Calculated properties

revPBE+D3(BJ) predicts that KAg3Se2 (C2/m) (+3% biaxial strain in the (010) plane) has a theoretical band gap of 0.00 eV. Experimentally, unstrained KAg3Se2 (C2/m) has an optical gap of 1.0 eV (roughly, an indirect gap, at an unstated temperature, by UV–vis spectroscopy). GW (G0W0 from PBE) predicts that AlB2N2P (Cm) has a theoretical band gap of 1.77 eV.